HSE06@PBE gives a sheet of Ge2PtS3Se3 (+0.5% biaxial strain in its plane) a computed lowest direct bandgap of 1.303 eV.
DFT-PBE gives orthorhombic VSi (Cmmm, orthorhombic) a mean atomic volume of 13.0 Å3/atom.
MACE-MPA-0 (machine-learned potential) predicts that InLi3Se2 (Cmme) (at 0.5 GPa) has a mean atomic volume of 25.0 Å3/atom.
MACE-MPA-0 (machine-learned potential) gives orthorhombic ordered Ta0.2Nb0.8N (Amm2, orthorhombic) a bulk modulus B of 406 GPa.
PBE0@PBE predicts that a two-dimensional (2D) nanosheet of ordered In0.5Ga0.5Se0.5Te0.5 (ε_biax = +1.2% in plane) (remark: doubtful) has an ionization potential (IP) of 5.77 eV.
PET-OMat-S (machine-learned potential) gives trigonal VTaCN (P3m1, trigonal) ((10-10)-plane biaxial strain: +1.5%) an elastic strain energy of 9.718 meV/atom and a mean in-plane stress σ_∥ (positive = tensile) of 9.970 GPa.
WC predicts that LaRu3Si2 (P6/mmm) (remark: doubtful: it includes the strain energy of another functional's geometry) has a formation energy from the elements of -0.62 eV atom⁻¹.
DFT-PBEsol gives hexagonal MoNbN2 (P-6m2, hexagonal) (pressure: 10 GPa) a cell parameter a of 2.865 Å, a lattice constant c of 11.15 Å, a crystallographic density D_x of 9.086 g/cm3, an average nearest-neighbor distance of 2.156 Å, a min. N–1NN distance of 2.139 Å and a maximum distance from N to its first-shell neighbors of 2.189 Å.
PET-OMat-S (machine-learned potential) gives orthorhombic WTiO5 (Pmma, orthorhombic) (remark: doubtful: it relaxed to a cell whose proportions differ from the given one's by over 8%) a mean atomic volume of 11.9 Å3/atom.
DFT-PBEsol predicts that TiSiC2 (P3m1) has a G_VRH of 80.56 GPa, a polycrystalline Young's modulus (Hill) of 211.9 GPa, an elastic modulus C11 of 345.3 GPa, an elastic modulus C12 of 112.8 GPa and an elastic modulus C13 of 111.6 GPa.
rev-vdW-DF2 predicts that h-BN (-2.4% axial strain in the [11-20] direction) has an average Poisson strain of 0.191 %.
B3LYP predicts that trigonal In3Sb2As (P3m1, trigonal) (shear strain of +2.25% between the [0001] and [11-20] directions) (remark: doubtful: the run may have ended in a false, metastable or unconverged electronic or spin state) has a computed electronic band gap of 0.51 eV.
PET-OMat-S (machine-learned potential) predicts that trigonal Ni3CoSi2 (P-3m1, trigonal) has a G_VRH of 63.51 GPa, a polycrystalline Young's modulus (Hill) of 173.2 GPa, an elastic modulus C11 of 344.4 GPa, an elastic modulus C12 of 223.3 GPa, an elastic modulus C13 of 111.1 GPa and an elastic modulus C33 of 340.8 GPa.
DFT (LDA) gives orthorhombic ordered In0.5Al0.5P (Pmc21, orthorhombic) a formation energy from the elements of -0.40 eV atom⁻¹.
DFT-PBEsol gives hexagonal HfN (P63/mmc, hexagonal) (uniaxial [0001] strain of +3.6%, laterally clamped) a density of electronic states g(E) within roughly 0.2 eV on either side of the Fermi level of 0.291 states/eV per atom, an elastic strain energy of 24.84 meV/atom and a σ (uniaxial, tension positive) of 18.75 GPa.
DFT (r2SCAN) gives orthorhombic AlNiPtCo (Pmmm, orthorhombic) (remark: doubtful: it includes the strain energy of another functional's geometry) a formation energy from the elements of -0.50 eV atom⁻¹.
DFT-PBEsol predicts that orthorhombic CoY2BaO5 (Immm, orthorhombic) has a density of electronic states g(E) within roughly 0.2 eV on either side of the Fermi level of 0.191 states/eV per atom, a spin polarization P close to the Fermi level of -42.11 % and a maximum site-projected spin moment of 1.928 μ_B.
DFT-PBE gives Ni3S2 (R32) (-1.5% biaxial strain in the (0001) plane) a density of electronic states g(E) within roughly 0.2 eV on either side of the Fermi level of 0.414 states/eV per atom, an elastic strain energy of 5.350 meV/atom and a mean in-plane stress σ_∥ (positive = tensile) of -4.373 GPa.
MACE-MPA-0+D3(BJ) (machine-learned potential) gives orthorhombic SnSrO3 (Imma, orthorhombic) ((001)-plane biaxial strain: +1.5%) a mean atomic volume of 13.7 Å3/atom. As measured, unstrained SnSrO3 (Pnma) has a volume of 13.13 Å³/atom (diffraction).
optB88-vdW gives orthorhombic ordered Ge0.5Si0.5O2 (Cmmm, orthorhombic) (uniaxial [010] strain of +3%, laterally clamped) a lowest zone-center optical phonon frequency (negative if imaginary) of 188.7 cm⁻¹.
PET-OMat-S (machine-learned potential) gives rhombohedral NbMoSi2 (R-3m, rhombohedral) (remark: without LO-TO splitting) a highest phonon wavenumber at q = 0 (without LO–TO splitting) of 351 cm⁻¹.
Stillinger-Weber (force field) predicts that Zn4S3Se (P3m1) (+1.2% shear strain between [0001] and [1-100]) has an elastic strain energy of 0.252 meV/atom and a shear stress σ_s of 0.336 GPa.
SCAN gives alpha-CrSr2O4 (I4/mmm, tetragonal) a density of electronic states g(E) within roughly 0.2 eV on either side of the Fermi level of 0.406 states/eV per atom, a spin polarization P close to the Fermi level of 100 % and a maximum site-projected spin moment of 1.967 μ_B.
r2SCAN+rVV10 predicts that Al4C2Sn (R3m) (at 8 GPa) has a density of electronic states g(E) within roughly 0.2 eV on either side of the Fermi level of 0.218 states/eV per atom.
PBE+D4 gives cubic Zn2SiO4 (Fd-3m, cubic) (remark: doubtful: it includes the strain energy of another functional's geometry) a relative energy E_rel (reference: Pbam structure) of -56.78 meV/atom.
DFT (LDA) predicts that rhombohedral PbSiF6 (R-3, rhombohedral) ((10-10)-plane biaxial strain: -1%) has a conduction-band effective mass of 0.86 m_0.
DFT-PBEsol predicts that monoclinic Ni3CoHf6Si6 (Cm, monoclinic) ((001)-plane biaxial strain: +0.75%) has a cell parameter a of 9.855 Å, a cell length b of 3.831 Å, a lattice constant c of 12.70 Å, a crystallographic density D_x of 10.22 g/cm3, an average nearest-neighbor distance of 2.436 Å and a min. Si–1NN distance of 2.253 Å.
DFT (r2SCAN) predicts that cubic ordered Si0.5Ge0.5 (Fm-3m, cubic) has an electronic density of states at the Fermi level N(E_F) of 0.434 states/eV per atom and a mean carrier speed at the Fermi energy of 14.06 10⁵ m/s.
PBE+D3(BJ) predicts that tetragonal BiOBr (P4/nmm, tetragonal) (same cell size and shape as BiOCl) (remark: doubtful) has a hole effective mass (harmonic mean over directions) of 1.024 m_0.
rev-vdW-DF2 gives rhombohedral VSiCSn (R3m, rhombohedral) a magnetic moment of 0.40 Bohr magnetons per atom.
DFT (LDA) gives RhSb3 (Im-3) (-1.2% biaxial strain in the (001) plane) an elastic strain energy of 5.228 meV/atom and a mean in-plane stress σ_∥ (positive = tensile) of -2.877 GPa.
MACE-MPA-0 (machine-learned potential) predicts that monoclinic IrRu4 (Cm, monoclinic) (uniaxial [010] strain of +3%, laterally clamped) has an elastic strain energy of 24.99 meV/atom and a σ (uniaxial, tension positive) of 18.04 GPa.